Within rev-vdW-DF2, ordered W0.5Mo0.5SeTe (Pm, #6) (ε_[100] = -2%, uniaxial) is found to have a longest distance from Se to its first shell of neighbours of 2.643 Å and a mean transverse strain of 0.640 %. Within PBE, LiBiCl6 (R-3) is found to have a volume of 27.1 Å³ per atom. Hf3TaNb2C6 (P-3m1, #164) was studied in PBE, where its volume equals 11.9 Å³ per atom. NaIO2Cl2 (Cmcm) was studied in LDA, where its mean electron mass equals 0.91 electron masses. In experiments on unstrained NaNO2 (Imm2), the volume is 13.83 Å³/atom (diffraction). ferroelectric NaNO2 (ε_[010] = -0.8%, uniaxial) was studied in PBEsol, where its volume equals 13.3 Å³ per atom. Within MACE-MPA-0 (machine-learned potential), SrHfMn2Ga10 (Pmmm, #47) is found to have an energy of formation of -0.24 eV per atom. Within LDA, ordered Mg0.5Zn0.5O (P3m1, #156) (P3m1 ordered phase, 25% dissimilar pairs) is found to have a volume of 11.6 Å³ per atom. alpha-LiAlO2 ((0001) biaxial strain, ε = +2%) was studied in r2SCAN+D4 (remark: doubtful; without LO-TO splitting), where its top optical phonon equals 717 cm⁻¹. Within GLLB-SC, BaPbO3 (Imma) (-0.5% uniaxial strain along [100]) is found to have a mean electron mass of 0.40 electron masses. Within PBE, Ti4Mo2AlSn (R-3m, #166) is found to have a density of states within about 0.2 eV of the Fermi level of 0.539 states/eV per atom. SnGeSiSe6 (P2, #3) ((100) biaxial strain, ε = +0.8%) was studied in HSE06@PBE, where its calculated smallest direct gap equals 1.050 eV. Within r²SCAN, Re3MoO12 (Im-3m, #229) (remark: doubtful: it includes the strain energy of another functional's geometry) is found to have an energy of formation of -1.76 eV per atom. Within PBE, TiMoN (P3m1, #156) is found to have a density of states within about 0.2 eV of the Fermi level of 0.401 states/eV per atom and a mean Fermi velocity of 4.932 10⁵ m/s. Li2BiNbO6 (R3, #146) (biaxially strained by +2% in the (10-10) plane, cell otherwise fixed) was studied in MACE-MPA-0+D3(BJ) (machine-learned potential), where its energy relative to the unstrained cell equals 7.156 meV/atom and its mean in-plane stress, positive in tension equals 4.847 GPa. Zr2InC MAX phase was studied in LDA (remark: doubtful: it includes the strain energy of another functional's geometry), where its energy of formation equals -0.79 eV per atom. NaLaMn2O6 (P4/mmm, #123) (ε_[110] = +0.8%, uniaxial) was studied in MACE-MPA-0 (machine-learned potential) (remark: not the ground state), where its energy relative to the unstrained cell equals 0.496 meV/atom and its uniaxial stress, positive in tension equals 1.735 GPa. Cu2HgSiTe4 (I-4, #82) was studied in PET-MAD-S 1.6 (machine-learned potential), where its lowest optical phonon at the zone centre (negative if imaginary) equals 40.56 cm⁻¹. Ta2VC3 (C2/m, #12) (chemically ordered, C2/m) was studied in SCAN, where its density of states within about 0.4 eV of the Fermi level equals 0.407 states/eV per atom. Within rev-vdW-DF2, B2O3 (R-3c) (remark: without LO-TO splitting) is found to have a top optical phonon of 1261 cm⁻¹. ZnIn2O4 (Pnma, #62) (external pressure of 3 GPa) was studied in PBEsol, where its longest distance from O to its first shell of neighbours equals 2.234 Å and its change in volume equals -2.710 %. Within r2SCAN+rVV10, AsTaF8 (Cmmm, #65) (external pressure of 2 GPa) is found to have a calculated smallest direct gap of 2.916 eV. ordered PbHf0.5Ti0.5O3 (P4mm, #99) was studied in MACE-MPA-0+D3(BJ) (machine-learned potential), where its elastic constant C11 equals 252.7 GPa, its elastic constant C12 equals 83.64 GPa, its elastic constant C13 equals 86.06 GPa, its elastic constant C33 equals 144.3 GPa and its elastic constant C44 equals -50.62 GPa. SnSi5 (P3m1, #156) was studied in GFN1-xTB (tight binding) (remark: without LO-TO splitting), where its top optical phonon equals 467 cm⁻¹. Sr2HfRuO6 (P4/mmm, #123) was studied in PBE (remark: doubtful), where its net moment equals 0.20 μB per atom. ordered ScRuGe0.5Si0.5 (Pmn21, #31) was studied in PET-OMAD-S (machine-learned potential), where its volume equals 16.0 Å³ per atom. TaFeGe (P-62m) (spins ferromagnetic) was studied in PBEsol, where its net moment equals 0.00 μB per atom. Within BLYP+D3(BJ), θ-Al2O3 (ε_[010] = -0.8%, uniaxial) is found to have a mean electron mass of 0.42 electron masses. Within r²SCAN, ordered PtPdGe0.5Si1.5 (Pm, #6) is found to have a lattice constant a of 5.651 Å, a lattice constant b of 3.561 Å, a lattice constant c of 12.15 Å, a density of 10.32 g/cm³, a mean distance to the nearest neighbour of 2.443 Å and a β of the conventional cell of 90.21 °. MgMn6Sn6 (P6/mmm, #191) ((0001) biaxial strain, ε = +1%) was studied in MACE-MPA-0 (machine-learned potential), where its volume equals 18.5 Å³ per atom. Cu4AlGa3O8 (P-3m1) (-1.2% biaxial strain in the (0001) plane) was studied in PBE, where its energy relative to the unstrained cell equals 2.999 meV/atom and its mean in-plane stress, positive in tension equals -3.552 GPa. Within SevenNet-l3i5 (machine-learned potential), Mg2GeHgO4 (R3m, #160) (remark: doubtful: it relaxed to a cell whose proportions differ from the given one's by over 8%; without LO-TO splitting) is found to have a top optical phonon of 560 cm⁻¹. Within vdW-DF-cx, Li4AgBr5 (I4/mmm, #139) (lattice parameters set to Li4AgCl5 values) is found to have a calculated smallest direct gap of 3.642 eV.